indium antimonide-I, +4.5% biaxial strain parallel to (111) / PET-OMat-S (machine-learned potential) / volume 38.9 Å³/atom [lab value: unstrained InSb (F-43m): volume 33.85 Å³/atom (diffraction)]
In4PBi3 (space group #215) / optB88-vdW / volume 36.9 Å³/atom
Al2Se5 (space group I4/m), +1% uniaxial strain along [100] / DFT-r2SCAN / volume 25.5 Å³/atom
AgLa2Si (space group #225) / DFT-PBEsol / volume 25.4 Å³/atom
KBrCl2 (space group #166) / DFT-PBEsol / volume 28.1 Å³/atom
AcLuS3 (space group Cmcm) / DFT-HSE06 / volume 24.8 Å³/atom
Hg3ZnS2Te2 (space group #160) / PET-MAD-S 1.6 (machine-learned potential) / volume 28.9 Å³/atom
AuYS2 (space group #10) / DFT-HSE06 / volume 23.7 Å³/atom